DFT results

## boron monoselenide [R3m]
r2SCAN+rVV10 results
theoretical E_g^dir: 3.25 eV

## ZnBeSi2N4 [I-4]
r2SCANh results
theoretical E_g^dir: 4.97 eV
calculated density: 4.20 g/cm3
energy relative to the most stable decomposition products: 54 meV atom⁻¹

## TlTaO3 [Pm-3m]
DFT-HSE06 results
theoretical E_g^dir: 1.45 eV
theoretical fundamental gap including spin–orbit effects: 1.31 eV

## BeCo2O4 [Fd-3m]
DFT-r2SCAN results
theoretical E_g^dir: 1.78 eV

## KNaSi2 [I41/acd]
DFT-HSE06 results
theoretical E_g^dir: 1.55 eV

## Ag3F2 [C2/m]
DFT-HSE06 results
theoretical E_g^dir: 2.40 eV

## GaSn4I6Br3Cl4 [P-3]
HSE06+D3 results
theoretical E_g^dir: 2.60 eV
theoretical fundamental gap including spin–orbit effects: 2.50 eV
calculated density: 4.14 g/cm3
energy relative to the most stable decomposition products: 63 meV atom⁻¹

## AcNbO4 [I41/a]
DFT-HSE06 results
theoretical E_g^dir: 6.06 eV

## CsCaNdTe3 [Pmmn]
DFT-HSE06 results
remark: 4f levels left out
theoretical E_g^dir: 1.85 eV
theoretical fundamental gap including spin–orbit effects: 1.58 eV

## Al2O2(TeO3) [P-1]
DFT-HSE06 results
theoretical E_g^dir: 4.45 eV

## CaO [P63/mmc]
HSEsol results
theoretical E_g^dir: 4.55 eV
calculated density: 2.92 g/cm3
energy relative to the most stable decomposition products: 99 meV atom⁻¹
measured: CaO (Fm-3m): density = 3.35 g/cm³ (theoretical (fully dense)); CaO (NaCl type, Fm-3m): smallest direct gap = 6.88 eV (single crystal, 2 K, direct gap at X point)

## Sm2Ti2O7 [Fd-3m]
DFT-HSE06 results
remark: 4f levels left out
theoretical E_g^dir: 4.53 eV
measured: optical gap = 3.8 eV (pyrochlore, powder, 298 K, direct, UV-visible absorption Tauc plot)

## Sc2CS [R-3m]
DFT-HSE06 results
theoretical E_g^dir: 1.12 eV

## DyIn3O6 [Pcca]
DFT-HSE06 results
remark: 4f levels left out
theoretical E_g^dir: 3.12 eV
theoretical fundamental gap including spin–orbit effects: 3.11 eV

## AgIrS2 [R-3m]
DFT-HSE06 results
theoretical E_g^dir: 2.19 eV
theoretical fundamental gap including spin–orbit effects: 1.87 eV
calculated density: 7.70 g/cm3
energy relative to the most stable decomposition products: -55 meV atom⁻¹

## Y2AlSiO5N [C2]
DFT-HSE06 results
theoretical E_g^dir: 5.63 eV

## Cs4Sn(SH)3(SeH)3 [R3c]
DFT-HSE06 results
theoretical E_g^dir: 4.11 eV
theoretical fundamental gap including spin–orbit effects: 4.03 eV
calculated density: 2.93 g/cm3
energy relative to the most stable decomposition products: 49 meV atom⁻¹

## ilmenite cadmium titanate [R-3]
DFT-HSE06 results
theoretical E_g^dir: 4.76 eV
theoretical fundamental gap including spin–orbit effects: 4.66 eV
measured: CdTiO3 (R-3): band gap = 4.0 eV (film, 151.04 nm, UV-Vis transmission)

## Ba3FeSi2O8 [C2/m]
DFT-HSE06 results
theoretical E_g^dir: 4.24 eV

## mercury(II) hydroxide fluoride [P212121]
DFT-HSE06 results
theoretical E_g^dir: 3.03 eV
theoretical fundamental gap including spin–orbit effects: 2.60 eV

## BiGaO3 [R3c]
DFT-HSE06 results
theoretical E_g^dir: 4.46 eV

## CsScSe2 [R3m]
DFT-r2SCAN results
theoretical E_g^dir: 2.25 eV
theoretical fundamental gap including spin–orbit effects: 1.65 eV

## PbGaF7 [Imma]
DFT-HSE06 results
theoretical E_g^dir: 5.24 eV

## K2Cu3AlTe4 [C222]
DFT-r2SCAN results
theoretical E_g^dir: 1.50 eV

## In3Sb4Se3 [P-3m1]
DFT-HSE06 results
theoretical E_g^dir: 0.48 eV
theoretical fundamental gap including spin–orbit effects: 0.35 eV

## BaZn3O4 [I-42m]
DFT-HSE06 results
theoretical E_g^dir: 2.82 eV
theoretical fundamental gap including spin–orbit effects: 2.67 eV

## AgPaO3 [R-3c]
r2SCAN+rVV10 results
theoretical E_g^dir: 2.85 eV

## GeSeS [I212121]
DFT-HSE06 results
theoretical E_g^dir: 2.91 eV

## Li4CdTe3 [C2221]
DFT-HSE06 results
theoretical E_g^dir: 2.73 eV

## GeV2O4(OH)2 [Pnma]
r2SCAN+U results
theoretical E_g^dir: 1.60 eV

## Y5Si3N9 [Cmce]
DFT-HSE06 results
theoretical E_g^dir: 3.04 eV

## NaYAgScO4 [P21/m]
DFT-HSE06 results
theoretical E_g^dir: 4.21 eV